rhombohedral LaAgOTe [R-3m] by r2SCAN -> bulk modulus 71 GPa
triclinic lanthanum selenite (La2(SeO3)3) [P-1] by r2SCAN -> density 5.06 g/cm³, energy above competing phases 7 meV/atom, cohesive energy 4.97 eV/atom
rhombohedral CuGeSi3As3 [R3m] by r2SCAN -> net magnetic moment 0.00 μB/atom
AcGaO3 [Pm-3m] by r2SCAN -> density 9.31 g/cm³, energy above competing phases -42 meV/atom, cohesive energy 5.91 eV/atom
Ca2NiPdO6 [C2/m] by a fit to the RPA's screening (on r²SCAN's bands) -> inverse range of the screening 1.43 Å⁻¹
TlIn5P6 [P31m], bands: hse06, direction: fastest, kelvin: 300, field: 100, length: 50 by ensemble Monte Carlo (on r²SCAN's valleys corrected by HSE06) -> mean velocity of electrons over their first 50 nm at 100 kV/cm 5.13 10⁷ cm/s, electron mobility along the field by Monte Carlo 5600 cm²/(V s)
trigonal lithium vanadium disulfide (LiVS2) [P31m] by r²SCAN+rVV10 -> volume 15.5 Å³/atom; vs experiment: LiVS2 (P-3m1): volume 15.19 Å³/atom (diffraction)
trigonal NbIn4S2 [P-3m1] by r²SCAN+rVV10 -> depth of a free layer's highest filled level below the vacuum's 6.08 eV, step in the vacuum level across a free layer 0.00 eV, computed excess of a free layer's band gap over the crystal's 0.00 eV, net moment of a free layer 0 μB per nm², exfoliation energy 28.1 meV/Å²
tetragonal MgZnF4 [I-4m2] by r2SCAN -> volume 12.4 Å³/atom
KSbO3-type Bi3Os3O11(111) slab by r2SCAN -> work function 4.64 eV
rhombohedral Li3Zr4Ni4In3Sn [R3m], temperature: 300 by r2SCAN -> lattice thermal conductivity in its best direction at 300 K by the Boltzmann equation in r2SCAN 7.60 W/(m K), mean lattice thermal conductivity with one isotope of each element at 300 K by the Boltzmann equation in r2SCAN 7.99 W/(m K), share of the heat-carrying phonons' scattering that is by four-phonon collisions at 300 K by the Boltzmann equation in r2SCAN 6.1 %, free path beyond which half of the heat is carried at 300 K by the Boltzmann equation in r2SCAN 42.0 nm, lattice thermal conductivity along a at 300 K by the Boltzmann equation in r2SCAN 7.48 W/(m K), lattice thermal conductivity along b at 300 K by the Boltzmann equation in r2SCAN 7.48 W/(m K)
cubic Rh2Ge [Fm-3m] by PBEsol -> density 10.10 g/cm³, energy above competing phases 135 meV/atom, states at Fermi level 0.72 per eV per atom; vs experiment: Rh2Ge (PbCl2 type, Pnma): density 11.4 g/cm³ (pycnometry)
CsTaO3 [P4mm] by r2SCAN -> computed band gap 2.84 eV
Mg8TiSn7N16 [P1] by r2SCAN -> volume 13.7 Å³/atom
tetragonal Ba2AuO4(001) slab [I4/mmm] by r2SCAN -> work function 2.95 eV
rhombohedral Ge2Te3 [R-3m] by PBEsol -> bulk modulus 52 GPa